Calculated properties

* MnFeTe2, nanosheet: PBEsol magnetic moment 0.95 μ_B/atom
* wurtzite SiGe (P63mc), +2.4% biaxial strain in the (10-10) plane: PBEsol total energy per atom referenced to zero strain 13.93 meV per atom, average in-plane stress (σ_xx + σ_yy)/2 (tensile > 0) 4.184 GPa
* AlGaAs2 (P-4m2, tetragonal), in the AlGaP2 lattice: PBE0@PBE calculated smallest direct gap 2.556 eV
* Ba2ZrTiO6 (P4/mmm, tetragonal), uniaxial [110] strain of +1%: rigid-ion Morse (force field) total energy per atom referenced to zero strain 1.045 meV per atom, uniaxial stress (tension positive) 2.410 GPa
* L12 Ni3Fe (Pm-3m), +1% uniaxial strain along [001]: LDA calculated density 9.359 g/cm^3, mean nearest-neighbor separation 2.430 Å, minimum first-shell coordination distance d_min of Ni 2.430 Å, longest Ni–neighbour distance in the first coordination sphere 2.447 Å, average strain perpendicular to the loading direction -0.350 %
* Cd2SeTe (R3m, rhombohedral): PBE calculated density 5.432 g/cm^3, mean nearest-neighbor separation 2.732 Å, a 4.535 Å, c-axis length 22.21 Å, shortest interatomic distance involving Cd 2.682 Å
* Pd2Ir2GeSi3 (Pm, monoclinic): PBE mean density of states in a window of roughly ±0.2 eV centred on E_F 0.238 states/eV per atom
* SrCaHf2O6 (Imm2): PBE+U electron band mass 0.66 m₀
* 2H-tin(IV) sulfide, biaxially strained by +0.8% in the (0001) plane: PBE+D3(BJ) static relative permittivity 15.8 [measured: unstrained SnS2 (P-3m1): static permittivity = 17.8 (in the basal plane)]
* HfSnS4 (P3m1, trigonal), shear strain of +2.25% between the [1-100] and [11-20] directions: rev-vdW-DF2 (remark: doubtful) hole effective mass m_h* harmonically averaged over directions 0.840 m₀
* HfSn3O8 (P-42m, tetragonal), external pressure of 2 GPa: HSE06@PBE calculated band gap 3.46 eV
* W2MoO9 (P4/mmm, tetragonal): CHGNet 0.3.0 (machine-learned potential) softest optical mode frequency at q = 0 (negative if unstable) -189.2 cm^-1
* TaVS5 (I4mm, tetragonal): PBE volume 31.9 A^3/atom
* GaHfP2F (P-6m2, hexagonal): PET-MAD-S 1.6 (machine-learned potential) softest optical mode frequency at q = 0 (negative if unstable) 43.58 cm^-1
* Ga2PSb (P-4m2): PBE G_VRH 36.49 GPa, E_VRH 90.02 GPa, elastic constant C11 110.3 GPa, elastic constant C12 19.64 GPa, elastic constant C13 38.27 GPa, elastic constant C33 93.79 GPa
* TlInSSe (P4/mmm, tetragonal): r²SCAN mean density of states in a window of roughly ±0.2 eV centred on E_F 0.472 states/eV per atom, mean Fermi speed 7.487 10⁵ m/s
* La2Au2GeIn (P3m1, trigonal): r²SCAN mean density of states in a window of roughly ±0.2 eV centred on E_F 0.544 states/eV per atom
* Ag5Cl3I2 (Immm): PBEsol θ_D from the mean sound velocity 146.6 K
* RbIn3Se2 (P6/mmm): r²SCAN (remark: without LO-TO splitting) highest phonon wavenumber at q = 0 (without LO–TO splitting) 141 cm^-1
* SiTa (I-4m2): PW91 volume 17.0 A^3/atom
* Ge2TeS (P4/mmm, tetragonal): r²SCAN volume 23.4 A^3/atom
* Sc2O2Se (I4/mmm, tetragonal), external pressure of 10 GPa: PET-OMat-S (machine-learned potential) volume 13.8 A^3/atom
* Li2AuGa (F-43m, cubic): PBE volume 15.2 A^3/atom [measured: volume = 14.81 Å³/atom (diffraction)]
* beta-silicon nitride (P63/m, hexagonal), biaxially strained by +1.5% in the (11-20) plane: PBEsol electron band mass 0.50 m₀ [measured: Si3N4 (amorphous): electron mass = 0.5 m_e (film, approximate value)]
* Na2SnMoO6 (R-3, rhombohedral): r²SCAN hole effective mass m_h* harmonically averaged over directions 3.076 m₀
* NbSiC2 (P3m1): PBE mean density of states in a window of roughly ±0.2 eV centred on E_F 0.250 states/eV per atom
* disodium oxide (Na2O) (Pn-3m, cubic): WC softest optical mode frequency at q = 0 (negative if unstable) -28.49 cm^-1
* Ba2ScTaO6 (P4/mmm), +0.5% biaxial strain in the (110) plane: PBE total energy per atom referenced to zero strain 0.531 meV per atom, average in-plane stress (σ_xx + σ_yy)/2 (tensile > 0) 1.389 GPa
* GeSi5 (C2/m, monoclinic): GFN1-xTB (tight binding) volume 22.4 A^3/atom
* Hf3ZrS6Se2 (Pm, monoclinic): PBE+D3(BJ) volume 22.3 A^3/atom
* ScTaMgAs (Pmmn), on the lattice of ScTaInAs: r²SCAN mean density of states in a window of roughly ±0.2 eV centred on E_F 0.561 states/eV per atom
* indium monoselenide (InSe) (P63/mmc, hexagonal): PBE volume 26.4 A^3/atom